Within r2SCAN+rVV10, rhombohedral Rb$_{3}$Ag$_{3}$P$_{2}$ (R$\bar{3}$m, No. 166) is found to have a bulk modulus of 28 GPa.
Within DFT-r2SCAN, Ca3Ni4Sn4 (Immm) is found to have a bulk modulus of 79 GPa.
cubic Y$_{3}$Ni$_{6}$Ga$_{2}$ (Im$\bar{3}$m, No. 229) was studied in DFT-r2SCAN, where its bulk modulus equals 112 GPa.
MgCo2Mn2O8 (Imm2) was studied in r2SCAN+U, where its bulk modulus equals 160 GPa.
Within DFT-r2SCAN, tetragonal NbNi$_{5}$Cu$_{2}$ (I4/mmm, No. 139) is found to have a bulk modulus of 208 GPa.
Within r2SCAN+rVV10, orthorhombic La$_{4}$CO$_{3}$ (Cmmm, No. 65) is found to have a bulk modulus of 127 GPa.
L21 AgAuZn$_{2}$ was studied in DFT-r2SCAN, where its bulk modulus equals 124 GPa.
monoclinic Hf$_{6}$PtC$_{4}$ (C2/m, No. 12) was studied in r2SCAN+rVV10, where its bulk modulus equals 189 GPa.
Within DFT-r2SCAN, hexagonal BaGdPd$_{2}$P$_{2}$ (P6$_{3}$/mmc, No. 194) is found to have a bulk modulus of 92 GPa.
Within DFT-r2SCAN, skutterudite Co$_{2}$Ge$_{3}$S$_{3}$ is found to have a bulk modulus of 119 GPa.
Within r2SCAN+rVV10, monoclinic LaAsP$_{4}$ (P2$_{1}$/m, No. 11) is found to have a bulk modulus of 60 GPa.
Within DFT-r2SCAN, VRu4Ga3 (R-3m) is found to have a bulk modulus of 242 GPa.
cubic La$_{3}$Pd$_{6}$Ga$_{2}$ (Im$\bar{3}$m, No. 229) was studied in DFT-r2SCAN, where its bulk modulus equals 78 GPa.
Within DFT-r2SCAN, perovskite YTiO3 (Pnma) is found to have a bulk modulus of 194 GPa. When it is measured, the bulk modulus is 163 GPa (orthorhombic perovskite (GdFeO3 type), 295 K, synchrotron powder XRD in diamond-anvil cell).
Within DFT-r2SCAN, tetragonal ThNCl (P4/nmm, No. 129) is found to have a bulk modulus of 89 GPa.
CaTi2O4-type Fe$_{3}$O$_{4}$ was studied in r2SCAN+U, where its bulk modulus equals 197 GPa. When Fe3O4 (magnetite (spinel), Fd-3m) is measured, the bulk modulus is 183 GPa (298 K, K' fixed at 4.0).